Computed values

r2SCAN run on TaP in Cmcm, No. 63 finished: DOS near E_F (about ±0.2 eV) = 0.393 states/eV per atom, Fermi velocity averaged over the Fermi surface = 5.568 10⁵ m/s
PBEsol run on SnCdK2S4 in I-42m, No. 121, at 1.5 GPa (remark: without LO-TO splitting) finished: top zone-centre optical mode = 353 cm^-1
evGW0@r2SCAN run on In5AlP4As2 in P3m1, +2.4% biaxial strain in the (0001) plane, other dimensions held finished: calculated minimum vertical band gap = 1.030 eV
HSE06 run on NiFe2Hf3 in P4/mmm, No. 123, +3% uniaxial strain along [100], other dimensions held (remark: doubtful) finished: energy difference ΔE with respect to the unstrained lattice = 11.86 meV/atom
PBEsol+DMFT run on TiRuAl4 in Amm2 finished: calculated band-gap energy = 0.00 eV
HSE06 run on In4GaAs2Bi3 in R3m, No. 160 finished: calculated band-gap energy = 0.00 eV
HSE06 run on Ca2AgCuAs2 in P-6m2 finished: calculated band-gap energy = 0.59 eV
PBEsol run on GaMnSi in I4/mmm, No. 139, +2% biaxial strain in the (001) plane (remark: without LO-TO splitting) finished: top zone-centre optical mode = 454 cm^-1
DD-r2SCANH run on Zn3Mg2O5 in I-4m2, No. 119, -2% biaxial strain in the (001) plane finished: calculated band-gap energy = 4.09 eV; vs measured: Zn0.6Mg0.4O (alloy, wurtzite, P63mc): optical gap = 4.35 eV (film, 298 K, approximate, excitonic absorption edge, barrier layers, optical transmittance)
r2SCAN0 run on Sr6Pb2SO in Fm-3m finished: calculated band-gap energy = 1.03 eV
HSE06 run on NaLiCdSnS3Se in P1 finished: E_f = -0.90 eV/atom
r2SCAN run on PbCuAsO4 in P-1, No. 2 finished: min. optical phonon freq. at Γ (imag. as negative) = 50.31 cm^-1, relative permittivity ε_r (electronic contribution, averaged over directions) = 4.289, zero-frequency electronic refractive index (directional average) = 2.071
PET-MAD-S 1.6 (machine-learned potential) run on AlGa5P3Sb3 in P3m1, No. 156 finished: Hill-averaged shear modulus G_H = 37.75 GPa, VRH Young's modulus = 94.24 GPa, elastic modulus C11 = 116.1 GPa, elastic modulus C12 = 36.25 GPa, elastic modulus C13 = 31.23 GPa, elastic modulus C33 = 132.2 GPa
PBEsol run on Zn4S2SeTe in P-4m2 finished: min. optical phonon freq. at Γ (imag. as negative) = 51.67 cm^-1
TM run on δ-SnAu in P63/mmc, No. 194, +3% uniaxial strain along [1-100] finished: atomic volume = 22.4 Å3/atom; vs measured: unstrained SnAu (P63/mmc): volume = 22.35 Å³/atom (diffraction)
HSE06 run on ZnCo3 in P4/mmm, No. 123 finished: calculated band-gap energy = 0.00 eV
MACE-MPA-0 (machine-learned potential) run on Pd5SiAs in P4/mmm finished: K_0 = 160 GPa
PET-OMat-S (machine-learned potential) run on Au2CdSnTe4 in I-42m (remark: without LO-TO splitting) finished: top zone-centre optical mode = 161 cm^-1
PET-OMAD-S (machine-learned potential) run on half-Heusler AlLiGe finished: polycrystalline longitudinal elastic wave velocity v_l = 5.924 km/s, transverse elastic wave velocity in the polycrystal = 3.623 km/s, Θ_D (elastic) = 457.8 K
r2SCAN run on Al2GaN3 in P3m1, No. 156, -2% biaxial strain in the (0001) plane finished: lattice constant a = 3.058 Å, unit-cell parameter c = 7.705 Å, calculated density = 4.409 g cm⁻³, average nearest-neighbor distance ⟨d_NN⟩ = 1.881 Å, shortest Ga–X distance (X in the first shell) = 1.908 Å, maximum first-shell Ga–neighbour separation r_max = 1.952 Å
LDA run on Ag3ScCl6 in R-3 (remark: doubtful) finished: effective mass of electrons = 1.73 mₑ
PBEsol run on SnS2 in Pbcn finished: atomic volume = 22.1 Å3/atom
LDA run on Sn2Ge2S2TeSe in Pm, No. 6 finished: K_0 = 36 GPa
PET-OMat-S (machine-learned potential) run on ferroelectric NbLiO3 in R3c, No. 161, +2% biaxial strain in the (0001) plane, other dimensions held finished: energy difference ΔE with respect to the unstrained lattice = 6.145 meV/atom, mean in-plane stress σ_∥ (positive = tensile) = 4.082 GPa
HSE12s run on AuRh2Zr in P4/mmm, No. 123 (remark: without LO-TO splitting) finished: top zone-centre optical mode = 205 cm^-1
LAK run on Cd3MgTe4 in P-43m, No. 215 finished: calculated band-gap energy = 1.57 eV
PET-OMat-S (machine-learned potential) run on Pt5Rh in P-62m finished: E_f = 0.05 eV/atom
PET-OMat-S (machine-learned potential) run on InCu4Mn in F-43m, No. 216, +3% uniaxial strain along [110] finished: atomic volume = 14.3 Å3/atom
PBEsol run on InLuSi2O7 in C2, No. 5 finished: static relative permittivity = 9.1
r2SCAN run on wurtz-stannite ZnCu2SiS4 finished: atomic volume = 17.9 Å3/atom; vs measured: volume = 18.26 Å³/atom (296 K, diffraction)
PBEsol run on Cd6Si2N in Fm-3m, No. 225 finished: DOS near E_F (about ±0.2 eV) = 0.345 states/eV per atom, Hill-averaged shear modulus G_H = 10.26 GPa, VRH Young's modulus = 29.52 GPa, elastic modulus C11 = 106.8 GPa, elastic modulus C12 = 65.63 GPa, elastic modulus C44 = 6.19 GPa
r2SCAN+D3(BJ) run on Bi4Se4IBr2Cl in Cm, No. 8 finished: calculated density = 6.208 g cm⁻³, average nearest-neighbor distance ⟨d_NN⟩ = 2.894 Å, lattice constant a = 12.96 Å, b-axis lattice constant = 8.287 Å, unit-cell parameter c = 9.720 Å, lattice angle β of the conventional cell = 130.9 deg